Li3Zn2Sn4 (P63/mmc): theory against experiment

### Volume
| source | value | notes |
|---|---|---|
| r²SCAN+rVV10 | 21.33 Å³/atom | calculated |
| r²SCAN | 21.65 Å³/atom | calculated |
| GGA-PBE | 22.3 Å³/atom | calculated |
| expt. | 21.82 Å³/atom | 293 K, diffraction |